{"compound": "ScTi3N4", "space_group": "R-3m", "system": "double counting: following, bands: r2scan, kelvin: 600, wavelength: 5000", "method": "r2SCAN+DMFT at 600 K with no U on the anions", "band gap in the paramagnetic state (DMFT optics) [eV]": 0.0, "R(5000 nm) from DMFT [%]": 95, "α_DMFT(λ = 5000 nm) [per μm]": 54.6, "DMFT optical spectral weight below 0.5 eV relative to band theory [%]": 99, "DMFT solar absorptance of a flat surface [%]": 34.1, "T_vis of a 10 nm metal film from DMFT [%]": 75}
{"compound": "Fe2 Ga3 Mn4", "space_group": "No. 164", "system": "u: 3.0, j: 0.3, double counting: fixed, bands: r2scan, kelvin: 600, wavelength: 5000", "method": "r2SCAN+DMFT at 600 K with U = 3 eV, J = 0.3 eV and a fixed double counting", "band gap in the paramagnetic state (DMFT optics) [eV]": 0.0, "R(5000 nm) from DMFT [%]": 86, "α_DMFT(λ = 5000 nm) [per μm]": 31.3, "DMFT optical spectral weight below 0.5 eV relative to band theory [%]": 96, "solar absorptance αs of the smooth metallic surface (DMFT) [%]": 39.9, "T_vis of a 10 nm metal film from DMFT [%]": 22}
{"compound": "Co2 Ga9 Sc3", "space_group": "No. 71", "system": "double counting: fixed, kelvin: 600, wavelength: 800", "method": "r2SCAN+DMFT at 600 K with a fixed double counting", "band gap in the paramagnetic state (DMFT optics) [eV]": 0.0, "R(800 nm) from DMFT [%]": 56, "α_DMFT(λ = 800 nm) [per μm]": 51.2, "DMFT optical spectral weight below 0.5 eV relative to band theory [%]": 93, "solar absorptance αs of the smooth metallic surface (DMFT) [%]": 43, "T_vis of a 10 nm metal film from DMFT [%]": 17}
{"compound": "Fe2NiAl", "space_group": "F-43m", "system": "double counting: fixed, bands: r2scan, kelvin: 600, wavelength: 5000", "method": "r2SCAN+DMFT at 600 K with a fixed double counting", "band gap in the paramagnetic state (DMFT optics) [eV]": 0.0, "R(5000 nm) from DMFT [%]": 80, "α_DMFT(λ = 5000 nm) [per μm]": 22.5, "DMFT optical spectral weight below 0.5 eV relative to band theory [%]": 74, "DMFT solar absorptance of a flat surface [%]": 38.4, "T_vis of a 10 nm metal film from DMFT [%]": 23}
{"compound": "Fe3Ge", "space_group": "Fm-3m", "system": "double counting: fixed, bands: r2scan, kelvin: 600, wavelength: 5000", "method": "r2SCAN+DMFT at 600 K with a fixed double counting", "band gap in the paramagnetic state (DMFT optics) [eV]": 0.0, "R(5000 nm) from DMFT [%]": 79, "α_DMFT(λ = 5000 nm) [per μm]": 21.6, "DMFT optical spectral weight below 0.5 eV relative to band theory [%]": 107, "DMFT solar absorptance of a flat surface [%]": 40.1, "T_vis of a 10 nm metal film from DMFT [%]": 25}
{"compound": "CaCu5-type LaNi5", "space_group": "P6/mmm", "system": "double counting: fixed, kelvin: 600, wavelength: 250", "method": "r2SCAN+DMFT at 600 K with a fixed double counting", "band gap in the paramagnetic state (DMFT optics) [eV]": 0.0, "R(250 nm) from DMFT [%]": 50, "α_DMFT(λ = 250 nm) [per μm]": 115.1, "DMFT optical spectral weight below 0.5 eV relative to band theory [%]": 87, "solar absorptance αs of the smooth metallic surface (DMFT) [%]": 37, "T_vis of a 10 nm metal film from DMFT [%]": 22, "measured": "LaNi5 (P6/mmm): band gap = 0 eV (a metal, no gap)"}
{"compound": "full-Heusler Co2CrAl", "system": "u: 0.1, j: 0.0, double counting: fixed, kelvin: 600, wavelength: 365", "method": "r2SCAN+DMFT at 600 K with U = 0.1 eV, J = 0 eV and a fixed double counting", "band gap in the paramagnetic state (DMFT optics) [eV]": 0.0, "R(365 nm) from DMFT [%]": 63, "α_DMFT(λ = 365 nm) [per μm]": 118.9, "DMFT optical spectral weight below 0.5 eV relative to band theory [%]": 99, "solar absorptance αs of the smooth metallic surface (DMFT) [%]": 39, "T_vis of a 10 nm metal film from DMFT [%]": 10, "measured": "Co2CrAl (L2_1, Fm-3m): band gap = 0 eV (metallic, no gap)"}
{"compound": "C1 N3 Ti4", "space_group": "No. 139", "system": "double counting: following, bands: r2scan, kelvin: 600, wavelength: 633", "method": "r2SCAN+DMFT at 600 K with no U on the anions", "band gap in the paramagnetic state (DMFT optics) [eV]": 0.0, "R(633 nm) from DMFT [%]": 50, "α_DMFT(λ = 633 nm) [per μm]": 39.6, "DMFT optical spectral weight below 0.5 eV relative to band theory [%]": 94, "solar absorptance αs of the smooth metallic surface (DMFT) [%]": 39, "T_vis of a 10 nm film from DMFT [%]": 64.6}
{"compound": "Fe2 Ir1", "space_group": "No. 139", "system": "double counting: fixed, bands: r2scan, kelvin: 600, wavelength: 5000", "method": "r2SCAN+DMFT at 600 K with a fixed double counting", "band gap in the paramagnetic state (DMFT optics) [eV]": 0.0, "R(5000 nm) from DMFT [%]": 88, "α_DMFT(λ = 5000 nm) [per μm]": 38.2, "DMFT optical spectral weight below 0.5 eV relative to band theory [%]": 57, "DMFT solar absorptance of a flat surface [%]": 28.9, "T_vis of a 10 nm metal film from DMFT [%]": 16}
{"compound": "Co1 Fe6", "space_group": "No. 166", "system": "double counting: fixed, bands: pbesol, kelvin: 600, wavelength: 5000", "method": "PBEsol+DMFT at 600 K with a fixed double counting", "band gap in the paramagnetic state (DMFT optics) [eV]": 0.0, "R(5000 nm) from DMFT [%]": 88, "α_DMFT(λ = 5000 nm) [per μm]": 37.7, "DMFT optical spectral weight below 0.5 eV relative to band theory [%]": 59, "solar absorptance αs of the smooth metallic surface (DMFT) [%]": 28.5, "T_vis of a 10 nm metal film from DMFT [%]": 18}
{"compound": "Fe4 Ni5", "space_group": "No. 139", "system": "j: 0.1, double counting: fixed, bands: r2scan, kelvin: 600, wavelength: 5000", "method": "r2SCAN+DMFT at 600 K with J = 0.1 eV and a fixed double counting", "band gap in the paramagnetic state (DMFT optics) [eV]": 0.0, "R(5000 nm) from DMFT [%]": 90, "α_DMFT(λ = 5000 nm) [per μm]": 45.8, "DMFT optical spectral weight below 0.5 eV relative to band theory [%]": 85, "solar absorptance αs of the smooth metallic surface (DMFT) [%]": 25.7, "T_vis of a 10 nm metal film from DMFT [%]": 24}
{"compound": "Ge1 N2 Sc2 Ti1", "space_group": "No. 194", "system": "double counting: following, bands: r2scan, kelvin: 600, wavelength: 5000", "method": "r2SCAN+DMFT at 600 K with no U on the anions", "band gap in the paramagnetic state (DMFT optics) [eV]": 0.0, "R(5000 nm) from DMFT [%]": 92, "α_DMFT(λ = 5000 nm) [per μm]": 39.2, "DMFT optical spectral weight below 0.5 eV relative to band theory [%]": 100, "DMFT solar absorptance of a flat surface [%]": 41.5, "T_vis of a 10 nm metal film from DMFT [%]": 31}